Hg4Zn4Se7S (P1) was studied in HSE06, where its ΔH_f equals -0.59 eV per atom. Within SCAN, BaCrO3 (Pm-3m, No. 221) (on the lattice of BaMoO3) is found to have a DOS within ~0.2 eV of E_F of 0.806 states/eV per atom, a spin polarization near the Fermi level of 99.90 % and a maximum local spin moment of 2.228 Bohr magnetons. Within rMS-RPBEl, cubic Laves phase LaIr2 is found to have an average volume per atom of 18.7 Å³ per atom. In experiments on it, the volume is 18.92 Å³/atom (diffraction). TaW3 (P4/mmm) was studied in HSE06, where its ΔH_f equals -0.10 eV per atom.